Calculated properties

PBEsol gives MoNb$_2$TiN$_4$ [P$\bar{3}$m1, No. 164] (biaxially strained by -0.5% in the (0001) plane) a density of states within about 0.2 eV of the Fermi energy of 0.396 states/eV per atom, a strain energy E$_s$ of 1.211 meV/atom and an average in-plane stress (tensile positive) of -3.519 GPa.

LAK predicts that a nanosheet of Sb$_2$Ge$_3$O$_9$ (+1% in-plane uniaxial strain perpendicular to the shortest lattice vector) has an ionisation energy of 6.66 eV.

PBEsol gives GaB$_2$P$_3$ [Cmc2$_1$, No. 36] (biaxially strained by +1.2% in the (100) plane) a strain energy E$_s$ of 3.972 meV/atom and an average in-plane stress (tensile positive) of 3.870 GPa.

PBEsol predicts that NiCoMn$_2$ [Pmmm, No. 47] (biaxially strained by -1% in the (001) plane) has a maximum first-shell bond length around manganese of 2.509 Å and a lattice strain perpendicular to the (001) planes of 0.602 %.

r2SCAN gives VO$_2$ [I4/mmm, No. 139] a volume per atom of 23.3 Å3/atom. In the lab, VO2 (P21/c) shows a volume of 9.84 Å³/atom (diffraction).

LDA predicts that CaSrAsI [Pmm2, No. 25] has a volume per atom of 41.2 Å3/atom.

PBE predicts that SiGeN2O [P21] has an effective mass of electrons of 0.43 mₑ.

PBEsol predicts that cubic perovskite HfCaO$_3$ (1.5 GPa) has a volume per atom of 13.5 Å3/atom.

PBEsol gives RuTaBa$_2$O$_6$ [P4/mmm, No. 123] (under uniaxial strain of -3% in the [100] direction, other dimensions fixed) a density of states within about 0.2 eV of the Fermi energy of 0.378 states/eV per atom, a spin polarization near E$_F$ of -5.70 % and a maximum spin magnetic moment on a single atom of 0.195 Bohr magnetons.

PBE predicts that fcc Nb has a density of states within about 0.2 eV of the Fermi energy of 1.530 states/eV per atom and a ΔE vs. BCC of 320.8 meV/atom.

r2SCAN predicts that Cd$_3$Au$_2$Ni$_3$ [Pmmm, No. 47] (biaxially strained by +1.6% in the (001) plane) has a volume per atom of 15.7 Å3/atom.

PBE predicts that HfTaSi2 [Pmmm] has a calculated density of 10.35 g cm⁻³, a mean NN distance of 2.658 Å, a lattice constant a of 3.724 Å, a b-axis length of 3.795 Å, a cell length c of 4.719 Å and a ⟨d⟩ from the Hf site to its 12 NNs of 2.897 Å.

PBEsol gives Nb$_2$VCN$_2$ [P3m1, No. 156] (lattice parameters set to VW$_2$CN$_2$ values) a mean NN distance of 2.125 Å and a ⟨d⟩ from the Nb site to its 6 NNs of 2.178 Å.

MACE-MPA-0 (machine-learned potential) predicts that SSi$_3$O$_8$ [C2, No. 5] has a lowest zone-centre optic mode frequency (negative when imaginary) of -108.2 1/cm.

PBE predicts that K$_2$Ca$_2$AsBi [P4mm, No. 99] has a lowest zone-centre optic mode frequency (negative when imaginary) of 40.01 1/cm.

PBE predicts that spinel Ni$_2$GeO$_4$ (biaxially strained by +1.6% in the (001) plane) (remark: doubtful) has an effective mass of electrons of 0.77 mₑ.